Simulation summary

L11 PtCu [R-3m], Cr substituting for Cu, 1 in 16
functional: r²SCAN
substitutional energy: -0.2 eV

ordered Cd0.5Hg0.5S [I-42d], neutral Cd antisite on the Hg site (Cd_Hg), cell size N_atoms = 32
functional: HSE06
calculated largest Eg near the Fermi energy: 1.335 eV
calculated E_gap (HOMO-LUMO): 1.335 eV

Al2Zn13 [R-3m], neutral Al self-interstitial (Al_i), cell size N_atoms = 30
functional: LDA
mean density of states in a window of roughly ±0.4 eV centred on EF: 0.248 states/eV per atom

TaW3Mo8 [Immm], (001) surface, 4.7 Å film
functional: HSE06
vacuum work function: 3.8 eV

As2Ga4NP [Pmm2], substitutional Si on the P site (Si_P), 1-in-4 replacement
functional: r²SCAN
mean density of states in a window of roughly ±0.4 eV centred on EF: 0.149 states/eV per atom

Ir2CoZn [Cm]
functional: r²SCAN
mean density of states in a window of roughly ±0.4 eV centred on EF: 0.734 states/eV per atom
near-EF spin polarization: -40.60 %
largest atomic spin magnetic moment: 2.105 Bohr magnetons

Ag3Au4Bi [Pmma], substitutional Li on the Au site (Li_Au) (site 1 of 2), 1-in-16 replacement
functional: PBEsol
substitutional energy: -0.8 eV

FeSb5Zr10 [C2], substitutional Ti on the Zr site (Ti_Zr) (6-fold site), 1-in-20 replacement
functional: HSE12s
remark: doubtful: the cells may be in different spin or electronic states, so their differences needn't come from the stated change
near-EF spin polarization: -2.57 %
M_tot per cell: 5.932 Bohr magnetons

BiOS2Sb [Cmc21]
functional: PBEsol
strong optical absorption onset E_onset at 10 μm⁻¹: 1.662 eV
reflectance at 589 nm: 45.63 %
real refractive index (589 nm): 4.671
real refractive index (193 nm): 1.244
extinction coefficient k at 193 nm: 2.001

strontium indium oxide (SrIn2O4) [Fd-3m]
functional: HSE06
atomic volume: 15 Å3/atom
measured: SrIn2O4 (Pnma): volume = 13.10 Å³/atom (diffraction)

Fe2Ir4Pt3 [C2/m]
functional: PBEsol+SOC
remark: not the ground state
magnetization M: 0.6 μ_B/atom

CsNiC2N2Br [I4/mmm]
functional: SevenNet-0 (machine-learned potential)
ΔEf: -0.4 eV atom⁻¹

CaCu4Ni2(101) surface [I4/mmm], thickness t = 11.3 Å
functional: HISS
remark: doubtful: it includes the strain energy of another functional's geometry
surface energy γ: 1.4 J m-2

O8P2W [P-1], substitutional H on the O site (H_O) (site 4 of 6), 1-in-32 replacement
functional: r²SCAN+rVV10
length of lattice vector a: 5.200 Å
lattice constant b: 6.893 Å
unit-cell edge length c: 8.135 Å
mean distance between the dopant and its 2 nearest neighbours: 1.736 Å
relative variation of the volume per atom: 1.084 %

C3SiTi8 [R-3m]
functional: r²SCAN+SOC
mean density of states in a window of roughly ±0.4 eV centred on EF: 0.654 states/eV per atom

GaIn2N3Ti9 [P-3m1]
functional: HSE06
calculated Eg: 0.0 eV

CaInNY2 [P4/mmm]
functional: PBEsol
mean density of states in a window of roughly ±0.4 eV centred on EF: 0.376 states/eV per atom
Hill-averaged shear modulus GH: 63.93 GPa
modulus of elasticity (Hill average): 151.9 GPa
elastic modulus C11: 170.2 GPa
elastic modulus C12: 50.48 GPa
elastic modulus C13: 37.19 GPa

OY2 [Fddd]
functional: LDA
calculated Eg: 0.0 eV

BrHSZr, 2D sheet
functional: PBEsol
remark: doubtful
IP: 6.7 eV

HfAgZn, (10-10) film, about 13 Å thick (on the ordered crystal's own axes), with Au for the outermost Ag
functional: optB88-vdW
mean density of states in a window of roughly ±0.2 eV centred on EF: 0.643 states/eV per atom

Ag2HgSnS3Te [Cm], neutral Te vacancy, 32-atom cell, from the pure elements
functional: r²SCAN
E_form: 1.0 eV

SnTiZr, (001)-cut slab, thickness t ≈ 8 Å (ordered-cell indices), Si substitution at the outermost Sn sites
functional: PBEsol
vacuum work function: 3.6 eV

lisiguangite (BiCuPtS3), (001) facet, thickness t = 6.2 Å
functional: HISS
remark: doubtful: it includes the strain energy of another functional's geometry
surface energy γ: 0.3 J m-2

HgISbTe [Cm]
functional: PBEsol
ΔEf: -0.2 eV atom⁻¹

NbRu5Si4 [P4/mmm]
functional: PBEsol
remark: without LO-TO splitting
highest optical phonon frequency at Γ: 458 cm-1

Au5Co, (101)-cut slab, ~11 Å thick ({331} of the parent cubic lattice), outermost Au replaced by Ni
functional: PBEsol
magnetization M: 0.4 μ_B/atom

Sc5RuAu4 [P4/mmm]
functional: SevenNet-l3i5 (machine-learned potential)
ΔEf: -0.8 eV atom⁻¹

Se4SnZr [Pmn21], 2D sheet, 3-layer
functional: r²SCAN+D3(BJ)
energy of cleavage: 0.3 J m-2

V15Rh [Pm-3m], W substituting for V (site 4 of 4), 1 in 30
functional: r²SCAN
length of lattice vector a: 5.970 Å
mean distance between the dopant and its 8 nearest neighbours: 2.607 Å
relative variation of the volume per atom: 0.639 %

Ag2Ba3Sn2 [C2/m]
functional: MACE-MPA-0 (machine-learned potential)
lowest zone-centre optic mode frequency (negative when imaginary): 45.71 cm-1

SSe3SnTi [Cm], 2D sheet, 1-layer-thick film
functional: HSE06+D3(BJ)
remark: doubtful: it includes the strain energy of another functional's geometry
ΔEf: -0.7 eV atom⁻¹

Pd3Ta(001) surface [Pmmn], thickness t = 14.5 Å
functional: HSE06
mean density of states in a window of roughly ±0.2 eV centred on EF: 0.374 states/eV per atom